Calculated properties

With r2SCAN meta-GGA, we obtain for Na₆BiTeF (space group #216) a D_calc of 3.70 g cm⁻³ and a cohesive energy of the solid of 2.49 eV/atom.
Calculations on CaPdF₄ (space group #140) with r2SCAN meta-GGA yield a modulus of elasticity in shear of 35 GPa and a Young's modulus E of 92 GPa.
With r2SCAN+rVV10, we obtain for BeThN₂ (space group #36) a min. optical phonon freq. of 75 cm⁻¹, a highest Γ-point phonon frequency including LO–TO splitting of 976 cm⁻¹ and a total hyperbolic bandwidth of 436 cm⁻¹.
With r2SCAN+D4, we obtain for H₅IO₃ (space group #4) a V/N of 12 Å³ per atom.
With r2SCAN+rVV10, we obtain for K₂S₂ (potassium disulfide) (space group #71) a net magnetic moment μ of 0.0 μB/atom.
With r2SCAN+rVV10, we obtain for KGeP (space group P63mc) a conduction-band density of states effective mass of 1.26 m0, an electron effective mass in the lightest direction of 0.25 m0, a largest principal value of the conduction-band effective mass tensor of 0.77 m0, a vertical energy gap from the conduction band edge to the next band up of 0.45 eV, a valence-band DOS effective mass of 1.22 m0 and a mh* along the lightest direction of 0.16 m0.
Calculations on KNbWO6 (space group Cc) with r2SCAN meta-GGA yield a heat of formation of -2.6 eV/atom.
Calculations on PaVB₂ (space group #62) with r2SCAN meta-GGA yield a V/N of 13 Å³ per atom.
Calculations on CsAgPdCl₆ (space group #216) with r2SCAN meta-GGA yield an electron effective mass of 0.37 m0.
Calculations on CaHF (calcium hydride fluoride) (space group #62) with r2SCAN+rVV10 yield a V/N of 12 Å³ per atom.
Calculations on Zr2PTe2 (space group P-3m1) with phonons alone in PBEsol, at 300 K yield an electron mean free path λ (300 K) of 4.8 nm.
With GGA-PBEsol, we obtain for TmIr3B2 (space group P6/mmm) a fully quasi-harmonic average linear thermal expansivity at room temperature using the PBEsol functional of 9.1 ppm/K and an absolute ratio of negative- to positive-Grüneisen mode contributions to thermal expansion at room temperature (PBEsol) of 0.0 %.
With r2SCAN+U, we obtain for ZnNiO₂ (space group #166) a heat of formation of -1.4 eV/atom.
Experiment gives Hg2Ta2O7 (Fd-3m) a band gap of 1.8 eV (n-type electrode). Calculations on Hg2Ta2O7 (space group Fd-3m) (share: 16) with PBE0 with 16% exact exchange yield a PBE0 band gap with 16% exact exchange of 1.98 eV.
In the lab, NbSiAs (P4/nmm) shows a volume of 16.04 Å³/atom (diffraction). Calculations on NbSiAs (space group #129) with rev-vdW-DF2 yield a V/N of 16 Å³ per atom.
Calculations on CsAgZnTe₂ (space group #14) with r2SCAN+rVV10 yield a D_calc of 6.06 g cm⁻³, an energy above the convex hull of competing phases of 27 meV per atom and a cohesive energy of the solid of 2.81 eV/atom.